rVV10 predicts that 4Hb-tantalum(IV) sulfide (space group P6_3/mmc) (biaxially strained by +0.5% in the (0001) plane) (remark: without LO-TO splitting) has an ω_max(Γ) of 376 1/cm. When unstrained TaS2 (2H, P63/mmc) is measured, the highest zone-centre phonon is 400 cm⁻¹ (Raman spectroscopy). PET-OMat-S (machine-learned potential) predicts that tetragonal Pd5ZnSe (space group P4/mmm) (remark: without LO-TO splitting) has an ω_max(Γ) of 210 1/cm. PBEsol gives AuSn2 (space group Pnnm) (+1.5% biaxial strain in the (010) plane) (remark: without LO-TO splitting) an ω_max(Γ) of 168 1/cm. HSE06 predicts that orthorhombic Cd3ZnTe3S (space group Pmm2) (+1% uniaxial strain parallel to [001]) (remark: without LO-TO splitting) has an ω_max(Γ) of 253 1/cm. HSE06 gives rhombohedral BaAg2Ga (space group R-3m) (remark: without LO-TO splitting) an ω_max(Γ) of 156 1/cm. MACE-MPA-0 (machine-learned potential) predicts that orthorhombic RuCoAl (space group Cmcm) (remark: without LO-TO splitting) has an ω_max(Γ) of 360 1/cm. MACE-MPA-0 (machine-learned potential) predicts that rhombohedral Mg3Sn2Se5 (space group R-3m) (remark: without LO-TO splitting) has an ω_max(Γ) of 290 1/cm. PET-MAD-S 1.6 (machine-learned potential) gives rhombohedral Ga3Al3B2P8 (space group R3m) (remark: without LO-TO splitting) an ω_max(Γ) of 750 1/cm. r2SCAN+D3(BJ) predicts that wolframite-type scandium tantalate (-2% uniaxial strain parallel to [100]) (remark: without LO-TO splitting) has an ω_max(Γ) of 844 1/cm. r2SCAN gives monoclinic Ga4Cd (space group C2/m) (remark: doubtful: it relaxed to a cell whose proportions differ from the given one's by over 8%; without LO-TO splitting) an ω_max(Γ) of 230 1/cm. PBEsol gives rhombohedral Pb3SnSTe3 (space group R3m) (+1% uniaxial strain parallel to [0001]) (remark: without LO-TO splitting) an ω_max(Γ) of 181 1/cm. HSE06+D3 gives orthorhombic SiH3I (space group Pmn2_1) (under 3 GPa pressure) (remark: without LO-TO splitting) an ω_max(Γ) of 2292 1/cm. MACE-MPA-0 (machine-learned potential) predicts that monoclinic Y2PdSn3 (space group Cm) (remark: without LO-TO splitting) has an ω_max(Γ) of 194 1/cm. HSE06 predicts that rhombohedral Mg2Hg2S3Se (space group R3m) (remark: without LO-TO splitting) has an ω_max(Γ) of 365 1/cm. GFN1-xTB (tight binding) predicts that germanium (remark: without LO-TO splitting) has an ω_max(Γ) of 229 1/cm. As measured, it has a highest zone-centre phonon of 300.7 cm⁻¹ (diamond, single crystal, 298 K, Raman scattering). SevenNet-0 (machine-learned potential) gives FeCr2S4 (space group C2/m) (-1.6% biaxial strain in the (001) plane) (remark: without LO-TO splitting) an ω_max(Γ) of 430 1/cm. When unstrained FeCr2S4 (cubic spinel, Fd-3m) is measured, the highest zone-centre phonon is 380 cm⁻¹ (single crystal, FIR reflectivity). PBEsol gives rhombohedral SnGe5Pb2 (space group R3m) (remark: without LO-TO splitting) an ω_max(Γ) of 283 1/cm. LDA predicts that trigonal Ge2As2Te5 (space group P-3m1) (-2.25% uniaxial strain parallel to [11-20]) (remark: without LO-TO splitting) has an ω_max(Γ) of 199 1/cm. MACE-MPA-0 (machine-learned potential) gives rhombohedral Ti2Zn2C (space group R-3m) (remark: without LO-TO splitting) an ω_max(Γ) of 535 1/cm. HSEsol gives rhombohedral CuAl4GaO8 (space group R3m) (remark: without LO-TO splitting) an ω_max(Γ) of 817 1/cm. PET-OMat-S (machine-learned potential) predicts that tetragonal IrPtSn4 (space group P4/mmm) (+1.6% biaxial (001) strain at constant perpendicular cell length) (remark: without LO-TO splitting) has an ω_max(Γ) of 156 1/cm. SG4 predicts that Mg2Cd2Se3Te (space group Pm) (remark: without LO-TO splitting) has an ω_max(Γ) of 276 1/cm. EAM (force field) gives trigonal Ta5W (space group P-3m1) (under 8 GPa pressure) (remark: without LO-TO splitting) an ω_max(Γ) of 174 1/cm. PBEsol predicts that tetragonal YMn2GeSi (space group I4mm) (remark: without LO-TO splitting) has an ω_max(Γ) of 394 1/cm. HSE06 predicts that orthorhombic Ir2RhAl3 (space group Cmmm) (biaxially strained by +2% in the (001) plane) (remark: without LO-TO splitting) has an ω_max(Γ) of 354 1/cm. PET-MAD-S 1.6+D3(BJ) (machine-learned potential) predicts that Cs2SrGe2Se2S2 (space group C2/m) (remark: without LO-TO splitting) has an ω_max(Γ) of 304 1/cm. PBEsol gives rhombohedral zinc telluride (space group R3m) (remark: without LO-TO splitting) an ω_max(Γ) of 200 1/cm. Measurements on ZnTe (zinc blende, F-43m) find a highest zone-centre phonon of 177 cm⁻¹ (single crystal, 300 K, off-resonance Raman). SevenNet-l3i5 (machine-learned potential) gives HgSn2ZnS4 (space group C2/m) (remark: without LO-TO splitting) an ω_max(Γ) of 363 1/cm. SevenNet-l3i5 (machine-learned potential) gives orthorhombic CsK2Br3 (space group Immm) (remark: without LO-TO splitting) an ω_max(Γ) of 102 1/cm. PBEsol gives γ-CsPbI3 (space group Pnma) (+1% biaxial strain in the (001) plane) (remark: without LO-TO splitting) an ω_max(Γ) of 115 1/cm. PBEsol gives HfAuLi2 (space group F-43m) (remark: without LO-TO splitting) an ω_max(Γ) of 401 1/cm. PBEsol gives tetragonal Zr2Ge (space group P4/nmm) (remark: without LO-TO splitting) an ω_max(Γ) of 253 1/cm.